Sb2OSeS (P1) was studied in HSE (remark: doubtful: the cells may differ in a second way, such as a distortion that only some of them made, so their differences needn't come from the stated change), where its computed energy gap equals 1.6 eV.
TlMgInCl6 (P312) was studied in B3PW91, where its computed energy gap equals 5.0 eV.
Within GLLB-SC, BAl2N3 (Cmc2_1) is found to have a computed energy gap of 7.5 eV.
Within r2SCANh, AlB4N3P2 (R3m) ((0001) in-plane biaxial strain of -1%) is found to have a computed energy gap of 1.1 eV.
Within GGA-PBEsol, magnesite (magnesium carbonate) (biaxially strained by +1.5% in the (0001) plane, cell otherwise fixed) is found to have a computed energy gap of 5.0 eV.
LuIn2GaN4 (P3m1) was studied in MS0, where its computed energy gap equals 0.8 eV.
Within HSE, Li2NaInI4 (P2/m) is found to have a computed energy gap of 2.7 eV.
LaScTa2O8 (C2) was studied in r2SCAN+SOC, where its computed energy gap equals 4.2 eV.
Fe2CoPtNi2 (P4mm) (biaxially strained by -2.4% in the (110) plane, cell otherwise fixed) was studied in HSE (remark: doubtful: it relaxed to a cell whose proportions differ from the given one's by over 8%), where its computed energy gap equals 0.0 eV.
NiAs-type PtSn (P6_3/mmc) ((0001) in-plane biaxial strain of -0.75%) was studied in HSE, where its computed energy gap equals 0.0 eV. In experiments on unstrained PtSn (B8_1, P63/mmc), the band gap is 0 eV (a metal, no gap).
Within r²SCAN, Rb2PdHg2Cl8 (C2/m) (under +1.5% shear between [010] and [001]) is found to have a computed energy gap of 2.0 eV.
Within N12-SX, Pb2AlNbO6 (Fm-3m) (constrained to the Ba2AlNbO6 lattice) is found to have a computed energy gap of 3.9 eV.
Within HSE, RbMgP (P4/nmm) is found to have a computed energy gap of 2.3 eV.
Sr2Ni2Ru2Si3Ge (C2) (+1.5% biaxial strain in the (001) plane, other dimensions held) was studied in HSE12s+SOC, where its computed energy gap equals 0.0 eV.
Within HSE, AgCuZnSiS4 (I-4) is found to have a computed energy gap of 2.4 eV.
ordered Ba0.5Sr0.5As (P-6m2) was studied in LC-ωPBE, where its computed energy gap equals 5.1 eV.
NbMo2 (Cmcm) (under 6 GPa pressure) was studied in HSE, where its computed energy gap equals 0.0 eV.
Within LDA, Ta2MoPt (Fm-3m) is found to have a computed energy gap of 0.0 eV.
CuNb2O6 (P-1) was studied in HSE (remark: not the ground state), where its computed energy gap equals 3.4 eV. Experiment gives CuNb2O6 (phase not stated) a band gap of 1.9 eV.
Within r²SCAN, MgCdZn2Te4 (R3m) is found to have a computed energy gap of 1.4 eV.
Within PBEsol+DMFT, LaCo2PbSi (I4mm) is found to have a computed energy gap of 0.0 eV.
Sn3C (Imm2) was studied in HSE, where its computed energy gap equals 0.0 eV.
Within HSE, L10 AuCu (-2.4% strain along [001], no Poisson relaxation) is found to have a computed energy gap of 0.0 eV.
CdZn2STe2 (C222) was studied in HISS, where its computed energy gap equals 1.1 eV.
Within WC, LiGeNO (Pmmn) is found to have a computed energy gap of 2.0 eV.
Within HSE, InAl3P3As (Pmm2) (at 3 GPa) is found to have a computed energy gap of 2.1 eV.
Within HSE, Be3CdS4 (P-43m) is found to have a computed energy gap of 4.2 eV.
Ca4CuZn (P4/mmm) (on the lattice of Ca4AuZn) was studied in HSEsol, where its computed energy gap equals 0.0 eV.
K2FeGeTe4 (I-42m) (uniaxial [001] strain of -0.5%) was studied in M06-SX, where its computed energy gap equals 1.1 eV.
Within HSE, MnAgAu2S4 (I-42m) is found to have a computed energy gap of 0.0 eV.
ceria (CeO2) ((111) in-plane biaxial strain of +1.5%) was studied in HSE, where its computed energy gap equals 3.6 eV. Experiment gives unstrained CeO2 (cubic, Fm-3m) a band gap of 3.2 eV.
Within HSE, ordered In0.8Ga0.2N (R-3m) is found to have a computed energy gap of 1.3 eV. Measurements on In0.8Ga0.2N (alloy, P63mc) find a band gap of 0.98 eV (film, 10 K, photoluminescence).